First-principles data

1. S4 Te2 V1 Zr2, substitutional Cl impurity at the Te site (Cl(Te)) (next to 2 V and 1 Zr) in a sheet, 1 in 6: PBEsol (remark: doubtful) substitution energy E_sub -1.8 eV
2. In1 Ir8 La3 (space group R3m, rhombohedral), substitutional Sn impurity at the In site (SnIn), 1 in 4: r2SCAN+SOC (remark: doubtful: it includes the strain energy of another functional's geometry) substitution energy E_sub 0.4 eV
3. Ge1 Si5 Sn6 (space group Pm, monoclinic), substitutional Al impurity at the Sn site (AlSn) (site 3 of 6), 1 in 12: r2SCAN substitution energy E_sub 0.1 eV
4. calcite-type FeBO3 (space group R-3c): PBEsol maximum local spin moment 3.805 μ_B [experiment: ordered moment = 4.7 μB (for Fe, at 77 K)]